First-principles data

According to r2SCAN, Sr2NCl [P63/mmc] (on the lattice of Ca2NCl) has a calculated band gap of 1.93 eV. At the PBEsol level, FrLuSe2 [R-3m] (+0.8% biaxial strain in the (10-10) plane) shows a calculated band gap of 1.53 eV. At the r2SCAN level, In4PAsSb2 [Pmm2] (-0.5% biaxial strain in the (001) plane) (remark: doubtful: the gap is so narrow that the bands may be crossed or inverted) shows a calculated band gap of 0.04 eV. According to rev-vdW-DF2, ordered Ta0.5Nb0.5PtS3Se [Cm] has a calculated band gap of 0.00 eV. According to HSEsol, Ca2MgS3 [Cc] has a calculated band gap of 4.36 eV. According to HSEsol, BrTeTl3 [C2/m] (+3% equibiaxial strain in (100)) has a calculated band gap of 0.82 eV. At the HSE06 level, As2HfNa2 [P-3m1] shows a calculated band gap of 0.48 eV. According to BLYP, PdSi2YZn [I-4m2] has a calculated band gap of 0.00 eV. According to optB88-vdW, Cl6GaNb [R-3] has a calculated band gap of 1.19 eV. At the HSE06 level, AuGa2La [R-3m] (+1.5% equibiaxial strain in (0001)) shows a calculated band gap of 0.00 eV. According to HSE06, CNTaZr [P6_3mc] has a calculated band gap of 0.00 eV. According to PBEsol, InLu2O6Sn3 [C2/m] (-1% equibiaxial strain in (010)) has a calculated band gap of 0.00 eV. According to r2SCAN, HfTi2SiO8 [Cmm2] (at 6 GPa) has a calculated band gap of 2.15 eV. According to HSE06, zinc germanium nitride [R-3m] (+2% equibiaxial strain in (10-10), other strain components zero) has a calculated band gap of 1.86 eV. Experiment gives unstrained ZnGeN2 (Pna21) a band gap of 3.42 eV (powder). According to HSE12s, B2Co3Sc [P6/mmm] has a calculated band gap of 0.00 eV. According to RS-DDH, NaCl-type magnesium selenide (uniaxially strained by -1% along [111]) has a calculated band gap of 2.71 eV. Experimentally, unstrained MgSe (zinc blende, F-43m) has a band gap of 4.05 eV (300 K).